- tetragonal GaAl2N3 (gallium aluminum nitride) (I4/mmm, No. 139), -0.75% biaxial strain in the (100) plane: LDA calculated band gap 2.58 eV [experimental value: GaAl2N3 (alloy, P63mc): band gap = 4.87 eV (film, optical transmittance and reflectance)]
- cubic BAs, at 5 GPa: PBEsol Poisson's ratio ν_H in the Hill approximation 0.169, longitudinal wave speed c_L in a polycrystal 7.909 km s⁻¹, S-wave velocity of the polycrystalline material 4.992 km s⁻¹, Debye temperature (elastic) 693.5 K [experimental value: BAs (cubic, F-43m) at ambient pressure: Poisson's ratio = 0.22; BAs (zincblende, F-43m) at ambient pressure: Debye temperature = 800 K]
- LiF (Fm-3m), +1% biaxial strain in the (111) plane: PBE0@PBE calculated minimum direct band gap 12.09 eV [experimental value: unstrained LiF (rock salt, Fm-3m): band gap = 13.7 eV (mostly low-temperature values)]
- fcc VH2, -0.5% biaxial strain in the (001) plane: PBEsol product of resistivity and electron mean free path in the ab plane 7.134 10⁻¹⁶ Ω m², ρλ product along [001] 6.834 10⁻¹⁶ Ω m², elastic strain energy 0.311 meV/atom, average in-plane stress (tensile positive) -1.706 GPa
- Cu2ICl (P-4m2): GFN1-xTB (tight binding) (remark: doubtful: the cell and its end members may not have kept one structure) CuI–CuCl mixing energy (F-43m endmembers as reference) 18.03 meV/atom
- α-Li2O: LDA V/N 7.6 A^3/atom [experimental value: volume = 8.26 Å³/atom (diffraction)]
- zinc-blende CdTe (F-43m, No. 216), +1.5% biaxial strain in the (001) plane: B3PW91 calculated band gap 1.75 eV [experimental value: unstrained CdTe (sphalerite, F-43m): band gap = 1.5 eV (at Γ)]
- hcp Hf: PBE (remark: without LO-TO splitting) top zone-centre optical mode 95 cm^-1